compound & space group & case & experiment & functional & remark & mean atomic volume [Å^3/atom] \\
\hline
NbMoRu6 & P4/mmm & - & - & r²SCAN & - & 14.3 \\
NbRu$_2$Al & Fm-3m & - & volume 14.43 Å³/atom (diffraction) & SevenNet-0 (machine-learned potential) & - & 14.9 \\
CuPt-ordered Ga2PAs & R3m & - & - & r²SCAN & - & 21.5 \\
Fe$_4$Co & Fmmm & -2% uniaxial strain along [010] & - & MACE-MPA-0 (machine-learned potential) & - & 11.7 \\
HfSnO$_4$ & R-3m & - & - & GGA-PBEsol & - & 10.8 \\
Mn$_2$Fe$_2$PdNi$_3$ & Pmmm & +1.5% uniaxial strain along [010] & - & GGA-PBE & - & 12.5 \\
Zr$_2$Nb$_2$WC$_5$ & R-3m & - & - & revPBE & - & 11.9 \\
Mg$_2$TiGeO$_6$ & R3 & -0.5% biaxial strain in the (0001) plane & - & MACE-MPA-0 (machine-learned potential) & - & 10.3 \\
Mn$_2$PBr & R3m & at 2 GPa & - & GGA-PBE & not the ground state & 20.0 \\
CaCdO$_2$ & P4/mmm & +2.4% biaxial strain in the (001) plane & - & PET-OMAD-S (machine-learned potential) & - & 13.6 \\
ordered Sc$_{0.5}$In$_{0.5}$N & Cm & - & - & PET-MAD-S 1.6+D3(BJ) (machine-learned potential) & - & 11.8 \\
ordered Zr$_{0.375}$Hf$_{0.625}$Si & Pmm2 & at 2 GPa & - & GGA-PBE & - & 17.6 \\
EuPbSeTe & R3m & -1.5% biaxial strain in the (0001) plane & - & SevenNet-0 (machine-learned potential) & - & 32.4 \\
Hf$_3$S$_4$Se$_2$ & P-3m1 & - & - & SevenNet-l3i5+D3(BJ) (machine-learned potential) & - & 22.5 \\
B2 NbRu & Pm-3m & - & volume 16.14 Å³/atom (diffraction) & SCAN & - & 15.7 \\
ordered SnS$_{1.5}$Se$_{0.5}$ & P3m1 & +1.5% biaxial strain in the (0001) plane & - & PBE+D3(BJ) & - & 23.7 \\